DFT results

According to r2SCAN+rVV10, orthorhombic Ni₂Ba₂GeP in Pnma has a volume per atom of 23.4 Å^3/atom.
At the r2SCAN+U level, monoclinic FeLiSi₂O₆ in P2₁ shows a volume per atom of 19.6 Å^3/atom. When FeLiSi2O6 (C2/c) is measured, the volume is 10.39 Å³/atom (diffraction).
According to DFT-r2SCAN, tetragonal ScCsTe₂ in I-42d has a volume per atom of 46.0 Å^3/atom.
According to DFT-r2SCAN, orthorhombic SnAgTe₂ in Pmmn has a volume per atom of 27.9 Å^3/atom.
According to r2SCAN+rVV10, monoclinic AlICl₆ in P2₁ has a volume per atom of 28.4 Å^3/atom. In the lab, it shows a volume of 28.75 Å³/atom (diffraction).
According to DFT-r2SCAN, tetragonal CdAg in I4/mcm has a volume per atom of 19.3 Å^3/atom. When CdAg (Pm-3m) is measured, the volume is 18.46 Å³/atom (diffraction).
According to DFT-r2SCAN, triclinic KCs₂OF in P-1 has a volume per atom of 28.1 Å^3/atom.
According to r2SCAN+U, monoclinic Co₃SeO₉H₅ in Cm has a volume per atom of 9.6 Å^3/atom.
According to DFT-r2SCAN, tetragonal TiBeLi₂O₄ in I-4 has a volume per atom of 9.7 Å^3/atom.
According to DFT-r2SCAN, hexagonal SnAlCa in P6₃/mmc has a volume per atom of 25.9 Å^3/atom.
At the r2SCAN+D3 level, BiTeI in P3m1 shows a volume per atom of 38.6 Å^3/atom.
At the DFT-r2SCAN level, RbKO in P4/nmm shows a volume per atom of 23.0 Å^3/atom.
According to DFT-r2SCAN, hexagonal ordered MnSb₀.₂₅As₀.₇₅ in P-6m2 has a volume per atom of 18.5 Å^3/atom.
According to HSEsol, monoclinic PbTl₂Br₆ in P2₁/c (spin-unpolarized) has a volume per atom of 33.1 Å^3/atom.
At the DFT-r2SCAN level, YbBi2O4Cl in P4/mmm shows a volume per atom of 16.5 Å^3/atom. When it is measured, the volume is 16.21 Å³/atom (diffraction).
At the DFT-r2SCAN level, cubic Ga₂RuMn in Fm-3m shows a volume per atom of 13.8 Å^3/atom.
At the vdW-DF3-opt2 level, orthorhombic IrBiS in Pca2₁ shows a volume per atom of 19.8 Å^3/atom.
At the DFT-r2SCAN level, rhombohedral LiRhC₂O₆ in R-3 shows a volume per atom of 9.1 Å^3/atom.
At the DFT-HSE06 level, Na2BaHfSi2O8 in P-3 shows a volume per atom of 13.1 Å^3/atom.
According to r2SCAN+rVV10, tetragonal MoBeCa₂N₄ in I-4 has a volume per atom of 12.8 Å^3/atom.
According to DFT-r2SCAN, cubic copper iron sulfide (CuFeS₂) in F-43m has a volume per atom of 18.1 Å^3/atom. As measured, CuFeS2 (I-42d) has a volume of 18.22 Å³/atom (diffraction).
According to r2SCAN+U, monoclinic Mo₂NiO₇ in C2 has a volume per atom of 14.8 Å^3/atom.
According to DFT-r2SCAN, MgTcH8 in P-1 has a volume per atom of 7.9 Å^3/atom.
At the r2SCAN+rVV10 level, tetragonal In₆SCl₄ in P4/mnc shows a volume per atom of 27.4 Å^3/atom.